Computed values

According to GFN1-xTB (tight binding), trigonal tungsten sulfoselenide [P-3m1] has a calculated band gap of 1.19 eV. In experiments on WSeS (P3m1), the optical gap is 1.84 eV (film, 1 layer, photoluminescence band centre).
According to revPBE, trigonal YAlN2 [P3m1] (remark: doubtful: it includes the strain energy of another functional's geometry) has a formation energy of -1.11 eV per atom.
According to PET-OMat-S (machine-learned potential), WMoN3F3 [Cm] (+2.4% biaxial strain in the (100) plane) has a volume of 16.8 Å³ per atom.
According to PET-OMat-S+D3(BJ) (machine-learned potential), trigonal InGaS2 [P3m1] has an elastic constant C44 of 11.06 GPa and a Poisson's ratio (Hill average) of 0.247.
At the DFT (LDA) level, ReSSe [P3m1] (on the lattice of WSSe) shows a magnetic moment of 0.00 μB per atom.
At the DFT (PBEsol) level, tetragonal BST50 [P4/mmm] shows a calculated band gap of 1.76 eV. In experiments on Ba0.5Sr0.5TiO3 (alloy, Pm-3m), the optical gap is 3.05 eV (film, spin-coated at 5500 rpm on Si, annealed at 850 C, Tauc plot from reflectance).
At the DFT (r2SCAN) level, HfWMo2N4 [P3m1] (at 5 GPa) shows a calculated band gap of 0.00 eV.
According to DFT (LDA), wurtzite SiGe [P63mc] (+2.4% uniaxial strain along [11-20]) has a lowest optical phonon at the zone centre (negative if imaginary) of 70.60 cm⁻¹.
According to PBE+D3(BJ), rhombohedral indium monoselenide [R3m] (-0.75% biaxial strain in the (0001) plane) has a lattice constant a of 3.997 Å, a lattice constant c of 24.95 Å, a density of 5.594 g/cm³, a mean distance to the nearest neighbour of 2.649 Å, a shortest distance from Se to its first shell of neighbours of 2.648 Å and a longest distance from Se to its first shell of neighbours of 2.649 Å. In the lab, unstrained InSe (rhombohedral, R3m) shows a density of 5.53 g/cm³. In the lab, unstrained InSe (γ-3R, R3m) shows a = 4, c = 24.946 Å (single crystal).
At the CHGNet 0.3.0 (machine-learned potential) level, rhombohedral Mg2CdZn5Se8 [R3m] (-3% biaxial strain in the (0001) plane) shows a volume of 24.4 Å³ per atom.
At the SevenNet-l3i5+D3(BJ) (machine-learned potential) level, tetragonal strontium hafnium sulfide [P4mm] shows a volume of 24.2 Å³ per atom.
According to DFT (PBE), trigonal lanthanum scandate [P3m1] has a hole mass (harmonic mean over directions) of 1.931 m_e.
At the DFT (PBE) level, monoclinic Ir2GeSi [P21] (+0.75% biaxial strain in the (001) plane) shows an energy relative to the unstrained cell of 1.300 meV/atom and a mean in-plane stress, positive in tension of 2.085 GPa.
According to DFT (PBE), orthorhombic YSc2N3 [Cmcm] (remark: without LO-TO splitting) has a highest zone-center phonon of 567 cm⁻¹.
At the DFT (LDA) level, tetragonal CaZrO2I2 [P4mm] (at 2 GPa) shows a calculated smallest direct gap of 2.226 eV.
At the r2SCAN0 level, rhombohedral LaAlO3 [R-3c] (-2% biaxial strain in the (0001) plane) shows a calculated band gap of 6.45 eV. Experiment gives unstrained LaAlO3 (rhombohedral perovskite, R-3c) a band gap of 5.5 eV (single crystal, 300 K, VUV optical absorption).
According to PET-OMAD-S (machine-learned potential), HfZrSiGe [Pmm2] has a formation energy of -0.59 eV per atom.
At the DFT (PBEsol) level, chalcopyrite CuGaS2 [I-42d] shows an elastic constant C44 of 50.47 GPa, a Poisson's ratio (Hill average) of 0.319, a longitudinal speed of sound in a polycrystal of 5.588 km/s, a transverse speed of sound in a polycrystal of 2.880 km/s and an elastic Debye temperature of 362.4 K. Experimentally, it has a Debye temperature of 356 K (limit T to 0 K).
At the vdW-DF-cx level, tetragonal LaBiAl2O6 [I-42m] shows a volume of 10.9 Å³ per atom.
At the PET-OMAD-S (machine-learned potential) level, monoclinic Hf6CN3 [Pm] shows a shear modulus (Hill average) of 109.6 GPa, a Young's modulus (Hill average) of 275.4 GPa, a Poisson's ratio (Hill average) of 0.256, a longitudinal speed of sound in a polycrystal of 4.972 km/s, a transverse speed of sound in a polycrystal of 2.846 km/s and an elastic Debye temperature of 392.4 K.
At the DFT (LDA) level, a nanosheet of BiSbTe3 (-0.75% uniaxial strain in its plane, at right angles to a shortest lattice vector) shows an ionization energy of 4.54 eV.
At the PBE+D3(BJ) level, TaMoSe4 [P-6m2] (-1.5% biaxial strain in the (0001) plane) shows a volume of 20.0 Å³ per atom.
According to WC, orthorhombic ZrHf3O8 [C222] has an electron effective mass of 0.64 electron masses.
According to SevenNet-0 (machine-learned potential), monoclinic Ta2O4S [C2/m] (remark: without LO-TO splitting) has a highest zone-center phonon of 925 cm⁻¹.